compound, space group, system, theory, remark, result, observed
cubic Ag3LiCl4, Pm-3m, -, r²SCAN+D3(BJ), -, effective mass of electrons 0.30 mₑ, -
orthorhombic PtSi, Pnma, -, optB86b-vdW, -, electronic density of states near the Fermi level (within about 0.2 eV) 0.231 states/eV per atom, -
rock-salt HfN, -, "+3% biaxial strain in the (001) plane, other dimensions held", DFT (PBEsol), -, ρλ perpendicular to the c-axis 6.962 10⁻¹⁶ Ω m²; c-axis resistivity–mean free path product 6.595 10⁻¹⁶ Ω m²; strain-induced change in total energy 42.05 meV per atom; average in-plane stress (σ_xx + σ_yy)/2 (tensile > 0) 18.22 GPa, -
Ru2GeSi, P4/mmm, -, DFT (PBEsol), -, lowest zone-center optical phonon frequency (negative if imaginary) 118.5 1/cm; basal-plane ρ_e-ph at 300 K 4.580 micro-ohm cm; phonon-induced electrical resistivity in the c direction at 300 K 5.923 micro-ohm cm; λ 0.164; electronic MFP λ_e (T = 300 K) 33.79 nm, -
tetragonal Al2GaN3, I4/mmm, "-2.25% biaxial strain in the (100) plane, other dimensions held", r2SCAN meta-GGA, doubtful, hole effective mass (harmonic mean over directions) 0.701 mₑ, -
tetragonal Ru3WTi2, P4/mmm, -, DFT (PBEsol), -, enthalpy of formation -0.42 eV per atom, -
tetragonal RhLaSi3, I4mm, -, DFT (PBEsol), -, "electronic density of states near the Fermi level (within about 0.2 eV) 0.358 states/eV per atom; polarization-averaged intraband plasma energy 4.107 eV; in-plane Drude plasma frequency 4.274 eV; intraband plasma energy for polarisation parallel to the c axis 3.750 eV; product of resistivity and electron mean free path, averaged over directions 17.09 10⁻¹⁶ Ω m²; ρλ perpendicular to the c-axis 16.00 10⁻¹⁶ Ω m²", -
anti-CdCl2-type Cs2O, -, -, DFT (PBEsol), -, bulk modulus 6 GPa, -
rock-salt LaS, -, +2% biaxial strain in the (001) plane, DFT (PBEsol), -, intrinsic resistivity at 300 K 16.0 micro-ohm cm, "unstrained LaS (NaCl type, Fm-3m): resistivity 30 μΩ cm"
C, Fd-3m, -0.8% uniaxial strain along [001], PBE0@PBE, -, calculated direct band gap 7.483 eV, "unstrained C (diamond, Fd-3m): smallest direct gap 7.4 eV (298 K)"
wurtzite ZnTe, P63mc, -, DFT (PBEsol), -, second-order elastic constant C33 99.77 GPa; second-order elastic constant C44 19.50 GPa; Poisson's ratio (Voigt–Reuss–Hill average) 0.297; v_L (polycrystal) 3.783 km s⁻¹; isotropic aggregate V_S 2.034 km s⁻¹; Debye temperature from elastic constants 222.8 K, "ZnTe (F-43m): Poisson's ratio 0.3 (isotropic average of measured elastic constants), longitudinal speed of sound 3.8 km/s (298 K), Debye temperature 223 K"
HfSiSe, P4/nmm, -, DFT (PBEsol), -, average volume per atom 17.6 A^3/atom, volume 18.27 Å³/atom (diffraction)
rhombohedral Sb, R-3m, +2% biaxial strain in the (0001) plane, DFT (PBE), "doubtful: the k-mesh, or the interpolation on it, may be too coarse", electronic density of states near the Fermi level (within about 0.2 eV) 0.069 states/eV per atom, -
trigonal AlScN2, P3m1, +1.2% biaxial strain in the (0001) plane, PET-OMAD-S (machine-learned potential), -, average volume per atom 12.3 A^3/atom, -
NaSbF6, Fm-3m, -, r2SCAN meta-GGA, -, effective mass of electrons 0.89 mₑ, -
hexagonal BN, P-6m2, started as P-6m2, rev-vdW-DF2, -, average volume per atom 8.9 A^3/atom, BN (F-43m): volume 5.91 Å³/atom (diffraction)
rock-salt ScAs, Fm-3m, -, DFT (PBE), -, bulk modulus 86 GPa, -
rock-salt ZrC, -, -, BLYP, -, average volume per atom 13.5 A^3/atom, "volume 12.98 Å³/atom (298 K, diffraction)"
orthorhombic CaCl2, Pnnm, -, DFT (PBEsol), -, calculated direct band gap 5.367 eV, "band gap 10.5 eV (single crystal, XPS and quantum yield)"
rock-salt PbTe, Fm-3m, -, DFT (PBEsol), -, cell parameter a 6.444 angstrom; mass density 8.312 g/cm^3; mean nearest-neighbor separation 3.222 angstrom; shortest bond length from Te to its first coordination sphere 3.222 angstrom; maximum first-shell Te–neighbour separation r_max 3.222 angstrom, "a = 6.46 Å (single crystal, 300 K), density 8.16 g/cm³ (300 K)"
Zn2HgSSe2, I-4m2, -, DFT (PBEsol), -, calculated direct band gap 0.371 eV, -
211 MAX phase AlNb2C, -, -3% biaxial strain in the (10-10) plane, DFT (PBEsol), -, electronic density of states near the Fermi level (within about 0.2 eV) 0.390 states/eV per atom; strain-induced change in total energy 31.41 meV per atom; average in-plane stress (σ_xx + σ_yy)/2 (tensile > 0) -11.98 GPa, -
cubic In2LiGe, Fm-3m, -, DFT (PBE), -, average volume per atom 22.8 A^3/atom, -
tetragonal Ru2NbTi, P4/mmm, -, DFT (PBEsol), -, enthalpy of formation -0.48 eV per atom, -
tetragonal Zn2CdSSe2, I-4m2, -, mBJ, -, effective mass of electrons 0.21 mₑ, -
TiGa2, I4/mmm, on the lattice of TiAl2, DFT (PBE), -, electronic density of states near the Fermi level (within about 0.2 eV) 0.503 states/eV per atom; Fermi-surface average of v_F 4.480 10⁵ m/s, -
tetragonal SnSiO4, I-4, -3.6% uniaxial strain along [001], HSE06@PBE, -, calculated VBM–CBM gap 5.13 eV, -
Li2O, Fm-3m, -, PBE+D3(BJ), -, average volume per atom 7.9 A^3/atom, volume 8.23 Å³/atom (diffraction)
B1 KF, -, at 15 GPa, AM05, -, calculated VBM–CBM gap 7.62 eV, KF (Fm-3m) at ambient pressure: band gap 10.9 eV
cubic BiLi3, Fm-3m, on the lattice of Li3Sb, GW (G₀W₀@PBE), -, calculated direct band gap 2.183 eV, -
rhombohedral VMoC2, R-3m, -, SCAN, -, electronic density of states near the Fermi level (within about 0.2 eV) 0.547 states/eV per atom; Fermi-surface average of v_F 5.346 10⁵ m/s, -
NaCl-type CuBr, -, -, PET-OMAD-S (machine-learned potential), -, average volume per atom 18.2 A^3/atom, CuBr (F-43m): volume 23.03 Å³/atom (diffraction)